Pd2Ni3(0 0 1) surface (C2/m, no. 12) (thickness t = 10.9 Å) was studied in LDA, where its γ_surf equals 2.69 J m-2.

Cs2Y2Cd2TeSe5 (Amm2, no. 38) was studied in PBE, where its electron effective mass m* equals 0.24 m0.

CsCl-type ScRu was studied in PBEsol (remark: doubtful: it includes the strain energy of another functional's geometry), where its formation energy per atom equals -0.52 eV atom⁻¹. In experiments on ScRu (Pm-3m), the formation enthalpy is -0.4612 eV/atom (powder, direct synthesis calorimetry).

Within PBE, Cs2Au2Br3Cl3 (Fmm2, no. 42) is found to have a minimum optical phonon frequency ω_min at the Γ point (imaginary modes negative) of 12.92 1/cm.

Within HSE06@PBE, Mg2CdZn3O6(10-10) surface (P31m, no. 157) (thickness t = 14.9 Å) is found to have an E_vac − E_VBM of 7.18 eV.

LiBeAs(1 0 0) surface (P4/nmm, no. 129) (thickness t = 3.7 Å) was studied in HSE06, where its E_vac − E_VBM equals 4.32 eV.

Within LDA, a neutral Mo vacancy in TaMoSSe3 (P3m1) (24-atom cell) is found to have a DOS near EF (about ±0.4 eV) of 0.687 states/eV per atom.

B2 ScRh(1 1 0) surface (Pm-3m, no. 221) (thickness t = 6.8 Å) was studied in r2SCAN, where its ⟨dNN⟩ equals 2.722 Å, its extent of the slab's atomic coordinates along the surface normal equals 4.596 Å and its shortest interatomic distance equals 2.662 Å.

GdInN2 (R-3m) was studied in r2SCAN, where its formation energy per atom equals -0.90 eV atom⁻¹.

Within optB88-vdW, a neutral vacant nitrogen site (site 2 of 2) in YSc2Al3N6 (C2/m, no. 12) (36-site supercell, all Δμ = 0 relative to the elemental phases) (remark: doubtful: it includes the strain energy of another functional's geometry) is found to have a defect formation enthalpy ΔHf of 4.10 eV.

Neutral interstitial copper in NaCl-type ScAs (Sc-rich case, periodic cell with 32 atoms) was studied in LDA (remark: doubtful: it includes the strain energy of another functional's geometry), where its defect formation enthalpy ΔHf equals 0.26 eV.

Within r2SCAN, ScGaO3 (R3c) is found to have a calculated widest gap in the density of states around EF of 4.672 eV and a calculated ε(lowest unoccupied) − ε(highest occupied) of 4.672 eV.

The (111) surface of vacancy-ordered double perovskite Rb2SnCl6 (Fm-3m) (11.7 Å film) was studied in r2SCAN, where its γ_surf equals 0.08 J m-2.

Cs2BrCl(11-20) surface (R-3m, no. 166) (thickness t = 10.0 Å) was studied in LAK (remark: doubtful: it includes the strain energy of another functional's geometry), where its γ_surf equals 0.24 J m-2.

Within PBE, Cs4Ag3AuO4 (Fmm2, no. 42) is found to have a calculated band gap Eg of 1.45 eV.

The (010) surface of GeSi3 (Imm2) (6.4 Å film, hydrogen-capped) was studied in rev-vdW-DF2, where its electron affinity (EA) equals 3.54 eV.